DFT results

We ran MACE-MPA-0 (machine-learned potential) on FeAg3 (Pm-3m, #221) (remark: not the ground state) and found that its Hill shear modulus is 30.75 GPa, its Young's modulus E in the Hill approximation is 83.24 GPa, its maximum zone-centre vibrational frequency of the computational cell is 168.1 cm^-1, its ΔH_mix from the Fm-3m end members Ag and Fe is 324.2 meV per atom, its νH is 0.353 and its polycrystalline longitudinal sound velocity is 3.798 km/s.
We ran rVV10 on P substituting for S in MoSSe (P-6m2) (25% P) (remark: doubtful) and found that its net spin magnetisation per cell is 0.093 μB and its maximum site-projected spin moment is 0.063 μB.
When NaSnSb (P6_3mc, #186) is calculated with PET-OMAD-S (machine-learned potential), the volume per atom is 31.0 A^3/atom.
We ran PET-OMat-S+D3(BJ) (machine-learned potential) on GaAl2N3 (P3m1, #156) and found that its volume per atom is 10.8 A^3/atom.
We ran optB88-vdW on HfTa4C5 (R-3m, #166) and found that its density of states within about 0.4 eV of the Fermi energy is 0.285 states/eV per atom.
When AgInGe2O6 (R-3, #148) is calculated with MACE-MPA-0 (machine-learned potential), the Hill shear modulus is 22.09 GPa, the Young's modulus E in the Hill approximation is 60.32 GPa, the elastic constant C11 is 237.2 GPa, the elastic constant C12 is 89.24 GPa, the elastic constant C13 is 23.93 GPa and the elastic constant C33 is 69.84 GPa.
When the F_O defect (6-fold site) in Ba2CaMoO6 (I4/m, #87) (with 16.7% fluorine) is calculated with DFT-LDA, the net spin magnetisation per cell is 0.954 μB and the maximum site-projected spin moment is 0.665 μB.
When the (100) facet of InAl2P3 (Imm2, #44) (5.9 Å slab) is calculated with GGA-PBEsol, the ionization potential (IP) is 5.54 eV.
We ran r²SCAN on PdTe2 (Pa-3, #205) and found that its volume per atom is 24.7 A^3/atom. In the lab, PdTe2 (P-3m1) shows a volume of 23.90 Å³/atom (113 K, diffraction).
When a two-dimensional crystal of Cd2ZnCl6 (C2/m, #12) (thickness 1 layer) is calculated with PBE+D3(BJ), the energy of cleavage is 0.19 J m-2.
We ran GGA-PBE on the (11-20) facet of ordered Sn0.5Si0.5C (P6_3mc, #186) (5.0 Å slab) and found that its ionization potential (IP) is 4.70 eV.
We ran HSE06@PBE on a two-dimensional crystal of 2H-WTe2 (2 monolayers) and found that its calculated Eg (direct) is 1.612 eV.
We ran PBE+D3(BJ) on the neutral Se_S defect in ordered WS0.5Se1.5 (P-6m2, #187) (simulation box of 36 atoms) and found that its calculated largest gap near EF is 0.616 eV and its calculated gap between the highest occupied and lowest unoccupied levels is 0.616 eV.
When a two-dimensional crystal of WMoSTe3 (C2/m, #12) (thickness 1 layer) is calculated with HSE, the calculated Eg (direct) is 1.538 eV.
When Rh2CoCu3Ni2 (Fmm2) is calculated with PET-OMat-S (machine-learned potential), the heat of formation is 0.09 eV/atom.
We ran r²SCAN on the (10-10) facet of PbCdTe2 (R-3m, #166) (7.8 Å slab) and found that its ionization potential (IP) is 5.14 eV.
When ScCu2N2Cl (P-6m2, #187) is calculated with PET-MAD-S 1.6 (machine-learned potential), the volume per atom is 12.8 A^3/atom.
When Ga4AsN3 (P-43m, #215) is calculated with GGA-PBEsol, the Hill shear modulus is 72.84 GPa, the Young's modulus E in the Hill approximation is 185.5 GPa and the mixing enthalpy with respect to F-43m GaAs and F-43m GaN is 290.8 meV per atom.
We ran GGA-PBE on the (010) facet of WGeSi (Cmcm, #63) (12.1 Å slab) (remark: doubtful) and found that its electron work function is 4.22 eV.
We ran GGA-PBE on the P_As defect in ordered Cu2Sb0.5As0.5 (P4mm, #99) (1-in-4 doping, with +2.25% equibiaxial strain parallel to (001)) and found that its lattice parameter along the a axis is 4.022 Å, its unit cell dimension c is 5.893 Å, its average distance from the dopant site to its 9 nearest neighbors is 2.634 Å and its atomic volume change ΔΩ/Ω0 is -0.623 %.
When MgAg2 (Fd-3m, #227) is calculated with PET-OMat-S (machine-learned potential), the νH is 0.377, the polycrystalline longitudinal sound velocity is 3.639 km/s, the speed of sound (shear waves, polycrystal) is 1.617 km/s and the ΘD (elastic) is 200.5 K.
We ran PBE+U on the Sn_Bi defect in Li2NbBiO6 (R3, #146) (1-in-4 replacement) and found that its maximum site-projected spin moment is 0.099 μB.
We ran GGA-PBEsol on Ge2Si (Imma, #74) and found that its lattice parameter along the a axis is 3.954 Å, its b-axis lattice constant is 3.960 Å and its unit cell dimension c is 16.80 Å.
When the (110) facet of TiVGe4 (F222, #22) (8.5 Å slab) is calculated with GGA-PBEsol, the density of states within about 0.2 eV of the Fermi energy is 0.626 states/eV per atom, the spin polarization ratio near the Fermi energy is 9.81 % and the maximum site-projected spin moment is 1.207 μB.
We ran PBEsol+D3(BJ) on Suzuki-type Na6CdCl8 and found that its heat of formation is -1.94 eV/atom.
When a neutral As-on-N antisite in Al3N2As (Imm2) (30-atom cell) is calculated with r2SCAN+SOC, the density of states within about 0.4 eV of the Fermi energy is 0.113 states/eV per atom.
We ran LAK on the (010) surface of LuSc2N3 (Immm) (9.2 Å film) and found that its calculated energy band gap is 0.64 eV.
We ran GGA-PBEsol on the (010) surface of W2Co2BP (Pmn21) (17.5 Å film) and found that its surface energy per unit area is 3.04 J m-2.
We ran r2SCAN+D3(BJ) on InGaSe2 (P3m1) and found that its lattice parameter along the a axis is 3.880 Å and its unit cell dimension c is 16.50 Å.
We ran optB88-vdW on the (11-20) surface of In2GaP3 (P3m1) (6.1 Å film) and found that its EA is 4.70 eV.
We ran r²SCAN on the (11-20) surface of Al4PBi2Sb (P3m1) (4.3 Å film) (remark: doubtful: it includes the strain energy of another functional's geometry) and found that its surface energy per unit area is 0.39 J m-2.
When the neutral V_Zn defect in calcite-type ZnCO3 (simulation box of 40 atoms) is calculated with GGA-PBEsol (remark: doubtful: the moment doesn't fit the electron count, so bands are partly filled on this k-mesh), the net spin magnetisation per cell is 1.812 μB and the maximum site-projected spin moment is 0.095 μB.